| crystal | symmetry | system | functional | remark | result | observed |
|---|---|---|---|---|---|---|
| CaGaSb2 | P21/c | - | DFT-r2SCAN | - | density 5.15 g/cm³; signed distance to the hull of all other phases (positive above) 199 meV/atom; atomization energy per atom 2.97 eV atom⁻¹; D(EF) 0.29 per eV per atom | - |
| Be2CdO3 | No. 44 | - | DFT-r2SCAN | - | net magnetization 0.00 μ_B/atom | - |
| GaO2Si | No. 38 | - | DFT-r2SCAN | - | formation enthalpy -2.19 eV atom⁻¹ | - |
| Nb2O6Sc(10-1) surface | No. 14 | - | DFT-r2SCAN | - | work function Φ 4.38 eV | - |
| BNiSb2 | No. 63 | - | r²SCAN+rVV10 | - | formation enthalpy 0.20 eV atom⁻¹ | - |
| Al6CaMn4Si2 | No. 71 | - | DFT-r2SCAN | - | max. atomic moment 2.72 μ_B; saturation magnetization 0.00 T; unsigned degree of spin polarisation at EF 0.00 %; energetic preference for ferromagnetism over the lowest-lying alternative ordering -6 meV per magnetic atom | - |
| alpha-niobium(IV) oxide | No. 88 | spin-paired calculation | DFT-r2SCAN | - | V/N 11.8 Å³/atom | NbO2 (I41/a): volume = 11.69 Å³/atom (diffraction) |
| B34O9S28 | No. 1 | - | DFT-HSE06 | - | calculated min. direct gap 3.48 eV | - |
| AgF6Mg2 | No. 136 | - | DFT-r2SCAN | - | V/N 12.0 Å³/atom | - |
| Ni4Pd13Sn3 | P4/mmm | double counting: fixed, bands: r2scan, kelvin: 600 | r²SCAN+DMFT at 600 K with a fixed double counting, paramagnetic | - | energy gap from paramagnetic DMFT 0.0 eV; largest PM-state long-lived site magnetic moment along one axis calculated with DMFT 0.65 μ_B | - |
| In10S14Sn | No. 6 | - | DFT-HSE06 | - | calculated min. direct gap 1.80 eV | - |
| Au2BiSi3 | No. 2 | - | DFT-r2SCAN | - | net magnetization 0.00 μ_B/atom | - |
| CoHf2O5 | No. 36 | - | r²SCAN+U | - | density 7.69 g/cm³; signed distance to the hull of all other phases (positive above) 59 meV/atom | - |
| H3LiMg | No. 12 | - | DFT-r2SCAN | - | bulk modulus K 30 GPa | - |
| Co2RuBe3 | C2/m | - | DFT-r2SCAN | - | V/N 9.6 Å³/atom | - |
| Bi3HfIr4O14 | No. 166 | - | DFT-r2SCAN | - | density 11.19 g/cm³; signed distance to the hull of all other phases (positive above) 49 meV/atom; atomization energy per atom 5.10 eV atom⁻¹; D(EF) 0.35 per eV per atom | - |
| LaHfO | Pmma | - | DFT-r2SCAN | - | V/N 18.9 Å³/atom | - |
| LaTiAs2 | Fd-3m | - | r²SCAN+rVV10 | - | formation enthalpy -1.34 eV atom⁻¹ | - |
| GaTi2V(210) surface | No. 225 | - | DFT-r2SCAN | - | surface formation energy 2.00 J m⁻² | - |
| Fe9Si | P63/mmc | - | DFT-r2SCAN | - | formation enthalpy -0.03 eV atom⁻¹ | - |
| AuCuO5V | No. 12 | - | r²SCAN+U | - | V/N 14.2 Å³/atom | - |
| Be10O21Sc4Sr5 | No. 44 | - | DFT-r2SCAN | - | V/N 10.8 Å³/atom | - |
| AlB3C3 | No. 12 | - | diffusion Monte Carlo on cohesion (with LDA's fixed nodes) | - | diffusion Monte Carlo cohesive energy 6.46 eV atom⁻¹ | - |
| InAl3N4 | P21 | - | DFT-r2SCAN | - | density 4.54 g/cm³; signed distance to the hull of all other phases (positive above) 19 meV/atom; atomization energy per atom 5.27 eV atom⁻¹ | - |
| BNO4(010) surface | No. 14 | - | r²SCAN+rVV10 | perhaps lowered by a distortion | surface formation energy 0.19 J m⁻² | - |
| Zn2SeS | Pna21 | light: 405, lifetime: 1, gap: HSE06, bands: semilocal | AMSET (on r²SCAN's bands) | - | electron mobility in the cell 337.2 cm² V⁻¹ s⁻¹; hole drift mobility in the PV cell 25.4 cm² V⁻¹ s⁻¹ | - |
| C3Co2FeLu3 | No. 131 | double counting: fixed, bands: r2scan, kelvin: 600 | r²SCAN+DMFT at 600 K with a fixed double counting | - | percentage of magnetic-ion-derived states at the poorer edge of the DMFT gap Eg, reported as 0 if Eg is zero or set by a wide band 0.00 % | - |
| Bi3S5 | P1 | - | r²SCAN+rVV10 | - | calculated min. direct gap 1.36 eV | - |
| Li2NbO6Ru | No. 146 | - | DFT-r2SCAN | - | max. atomic moment 1.44 μ_B; saturation magnetization 0.00 T; energetic preference for ferromagnetism over the lowest-lying alternative ordering -48 meV per magnetic atom | - |
| MgTiCo2B8 | Amm2 | - | DFT-r2SCAN | - | V/N 8.2 Å³/atom | - |
| Mn6NbV2 | No. 139 | - | DFT-r2SCAN | - | formation enthalpy -0.09 eV atom⁻¹ | - |
| C2Hf2NTa(10-11) surface | No. 194 | - | DFT-r2SCAN | - | surface formation energy 2.85 J m⁻² | - |